DFT results

CrPd2O6, sheet; TPSS; maximum local spin moment 2.029 μB
Ga5As3Se3 [Pmm2, orthorhombic], S incorporated on the As sublattice (S_As) (site 1 of 2), on 1 of 12 sublattice sites; HSE06; substitution energy 0.93 eV
HgZnTe2 [Pmn21, orthorhombic], Bi incorporated on the Te sublattice (Bi_Te) (next to 3 Hg and 1 Zn), on 1 of 16 sublattice sites; PBEsol; substitution energy 1.30 eV
CuP2BiSe6 [R-3, rhombohedral], atomically thin sheet, layer number N = 1; HSEsol; computed E_g (direct) 2.517 eV [measured: bulk CuP2BiSe6 (P-31c): band gap = 1.2 eV (powder, 295 K, diffuse reflectance)]
Sr2TcO4, (001) film, about 13 Å thick, with Ba for the outermost Sr; PBEsol; electronic density of states near the Fermi level (within about 0.2 eV) 0.312 states/eV per atom
Ir2Rh7 [P-31m, trigonal], Pt incorporated on the Ir sublattice (Pt_Ir), on 1 of 6 sublattice sites; vdW-DF3-opt2 (remark: doubtful: it includes the strain energy of another functional's geometry); substitution energy 0.07 eV
Ba3In2P4 [C2/c, monoclinic], Cd incorporated on the In sublattice (Cd_In), on 1 of 8 sublattice sites; SevenNet-0+D3(BJ) (machine-learned potential); substitution energy 0.35 eV
MgCd6HgTe8 [P1, triclinic], neutral vacancy on the Te sublattice (V_Te) (site 7 of 8), 32-atom supercell; r2SCAN; average displacement of first-nearest-neighbor atoms away from the defect site -0.160 Å; largest displacement of a host atom 0.966 Å
CsAgCl3 [I4/mmm, tetragonal], neutral interstitial C atom (C_i), vs. pure elements, 40 atoms/cell; HSE06 (remark: doubtful: it includes the strain energy of another functional's geometry); E_form 2.73 eV
MgNbCo2 [Fm-3m, cubic], (110) slab, film thickness 6.3 Å; LDA (remark: doubtful: it includes the strain energy of another functional's geometry); surface formation energy 2.20 J/m²
HfRhNiSn [F-43m, cubic]; OFR2; electronic density of states near the Fermi level (within about 0.2 eV) 0.666 states/eV per atom; average Fermi velocity 3.396 10⁵ m/s
W2NiB2 [Immm], (010) surface, 6.8 Å film; HSE06 (remark: doubtful); electronic density of states near the Fermi level (within about 0.2 eV) 0.198 states/eV per atom
HfCoSi2 [Cmcm, orthorhombic], (100) slab, film thickness 9.3 Å; r2SCAN+rVV10; surface formation energy 2.22 J/m²
Co2CuAl3 [P4/mmm], (101) surface, 5.4 Å film; HSE06 (remark: doubtful: it includes the strain energy of another functional's geometry); surface formation energy 1.72 J/m²
Mg2MnI3Br3 [P1, triclinic]; rVV10; volume 30.9 A^3/atom
UO2F2 [R-3m, rhombohedral], atomically thin sheet, layer number N = 1; HISS; electron band mass 4.87 m_e
Ti2ZrMoTe8 [P2/m]; r2SCAN+rVV10 (remark: not the ground state); length of lattice vector a 6.631 Å; lattice constant b 7.628 Å; lattice parameter c 6.653 Å; mass density 6.433 g cm⁻³; mean nearest-neighbour distance 2.782 Å; conventional unit-cell parameter β 90.03 °
TaNb7AsP7 [P2], neutral Nb vacancy (site 1 of 5), 32-atom cell, from the pure elements; PET-OMAD-S (machine-learned potential); E_form 4.00 eV
Mg15Si [P-6m2, hexagonal], neutral vacancy on the Mg sublattice (V_Mg) (site 2 of 5), 48-site supercell, μ_Si at the Si-rich limit; MACE-MPA-0 (machine-learned potential); E_form 0.80 eV
Ni3Fe2Cu3 [Cmmm, orthorhombic]; PBEsol; average distance between Fe and its 12 nearest neighbours 2.499 Å
Hf5CuPb3 [P63/mcm, hexagonal]; r2SCAN+SOC; electronic density of states near the Fermi level (within about 0.4 eV) 0.686 states/eV per atom
ICl [Cm, monoclinic], neutral vacancy on the I sublattice (V_I) (next to 1 Cl and 1 I), 32-atom supercell; r2SCAN+D4; total spin magnetic moment of the cell 0.968 μB; maximum local spin moment 0.136 μB
ScRhCu2 [I4/mmm], (100) surface, 7.3 Å film; PBEsol; electronic density of states near the Fermi level (within about 0.2 eV) 0.390 states/eV per atom
Sc2Ni2Se7 [Fd-3m, cubic]; r2SCAN; ΔE_f -0.92 eV/atom